First-principles data

Formula  Symmetry  Case  Method  Remark  Result  measured
tetragonal AgIn₃As₂Te₂  P4̄m2  -  r²SCAN+rVV10  -  elongation ratio of the Wulff shape 1; flatness of the equilibrium crystal habit 1.72; relative area of the most exposed facet family in the Wulff construction 37 %; mean surface energy of the equilibrium morphology 0.48 J/m^2; 5 nm particle formation energy -0.208 eV per atom; sphericity (Wulff construction) 0.88  -
monoclinic CaGaGeN₃  Cc  -  r²SCAN  -  magnetization M 0.00 Bohr magnetons per atom  -
tetragonal GeAs₂Te₄  P4₂/m  -  r²SCAN+rVV10  -  magnetization M 0.00 Bohr magnetons per atom  -
rhombohedral Co₅Al₃Ge₂  R3̄m  -  r²SCAN  -  volume per atom 11.6 Å3/atom  -
tetragonal Ni₁₂P₅  -  -  r²SCAN  -  volume per atom 10.8 Å3/atom  volume 11.15 Å³/atom (diffraction)
trigonal Ca₃Ga₃Ge₂TaO₁₄  P321  -  derived from the study of a defect (r²SCAN, against HSE06's band edges), and from the study of self-trapping (r²SCAN, with the carrier's self-interaction removed)  -  energy cost of replacing a hole with a proton -1.46 eV  -
Ba7GdZr2Ti6O23N  Cm  -  r²SCAN  -  shear modulus 74 GPa; Young's modulus (Y) 184 GPa  -
orthorhombic Y₂Co₂NiSi  Cmcm  -  r²SCAN  -  crystal density 6.78 g/cm3; signed distance to the hull of all other phases (positive above) 85 meV atom⁻¹; cohesive energy (E_coh) 4.90 eV per atom; density of states at the Fermi level 0.50 per eV per atom  -
tetragonal Pd₂ZnAl  I4/mmm  -  r²SCAN  -  magnetization M 0.00 Bohr magnetons per atom  -
orthorhombic Ca₇Cu₈NiO₁₆  Fmm2  -  r²SCAN+U  -  shear modulus 46 GPa; Young's modulus (Y) 122 GPa  -
cubic Si₃As₂H₆  I4̄3m  (310) face  r²SCAN  -  ionisation energy 6.10 eV  -
orthorhombic LaCu₃S₃  Pnma  (021) face  r²SCAN+rVV10  -  γ_surf 0.85 J/m^2  -
trigonal Ca₂Tb₂Se₅  P3̄m1  -  r²SCAN+rVV10  -  crystal density 5.37 g/cm3; signed distance to the hull of all other phases (positive above) 51 meV atom⁻¹  -
orthorhombic Ti₅Si₄  Pnma  -  r²SCAN  -  volume per atom 15.1 Å3/atom  -
BaAgSb  P63/mmc  -  HSEsol  -  theoretical minimum direct energy gap 1.04 eV; crystal density 6.64 g/cm3; signed distance to the hull of all other phases (positive above) -133 meV atom⁻¹  -
monoclinic Ti₁₃S₁₄  Pm  -  r²SCAN  -  theoretical band gap 0.00 eV  -
monoclinic MnFe₄Te₄  C2  -  r²SCAN  -  volume per atom 20.8 Å3/atom  -
monoclinic Mn₃Ga₄  C2/m  -  r²SCAN  the magnetic order is undecided  magnetization M 0.00 Bohr magnetons per atom  -
monoclinic Mg₆SeS₅  C2/m  -  r²SCAN  -  effective static dielectric constant seen by a point charge 15.3  -
orthorhombic BaTb₂Se₄  Pnma  -  r²SCAN  -  crystal density 6.24 g/cm3; signed distance to the hull of all other phases (positive above) -62 meV atom⁻¹  -
monoclinic Rb₃Al₁₁O₁₈  Cm  -  r²SCAN+rVV10  -  volume per atom 11.8 Å3/atom  -
orthorhombic Ba₂PdGeSi₂  Fmmm  -  r²SCAN+rVV10  -  volume per atom 25.9 Å3/atom  -
monoclinic Tl₂Sr₃Mn₄O₁₂  C2/m  -  r²SCAN  -  crystal density 6.11 g/cm3; signed distance to the hull of all other phases (positive above) 58 meV atom⁻¹; cohesive energy (E_coh) 4.90 eV per atom  -
Ta2SiB2  Pmmn  -  r²SCAN  -  formation energy -0.69 eV per atom  -